DFT results

Calculations on YPd4Al8 in I4/mmm with r2SCAN+rVV10 yield a relative area of the {001} form in the equilibrium morphology of 0.7 %.
Calculations on MgZn3O4 in Cm with HSE yield a computed E_gap of 3.06 eV. When Mg0.25Zn0.75O (alloy, wurtzite, P63mc) is measured, the band gap is 3.8 eV (film, 300 K, optical absorption).
Calculations on SmNiSb2 in P4/nmm with r2SCAN+rVV10 yield an average volume per atom of 22.6 Å^3/atom.
Calculations on CsCl-type MnNi with r²SCAN yield a mass density of 7.57 g cm⁻³, a signed distance to the hull of all other phases (positive above) of -66 meV/atom, an energy of cohesion of 4.23 eV/atom and a DOS at E_F of 0.51 per eV per atom.
With r2SCAN+U, with Gd³⁺ and U = 5 eV, we obtain for anti-ThCr2Si2-type Gd2BiO2 (U: 5, valence: 3) a position of the highest occupied 4f level (r2SCAN+U) of -7.7 eV and an energy position of the first unoccupied 4f state from r²SCAN+U of 4.0 eV.
Calculations on a (1 0 0)-oriented Ca6PtAg5 surface in Cmmm with r²SCAN yield a surface formation energy of 0.63 J/m2.
Calculations on LiLa3Ge3 in C2/m with r²SCAN yield an average volume per atom of 25.4 Å^3/atom.
With r²SCAN, we obtain for the (021) surface of Sr17Cu18AuP18 in C2 (remark: perhaps lowered by a distortion) a surface formation energy of 0.94 J/m2.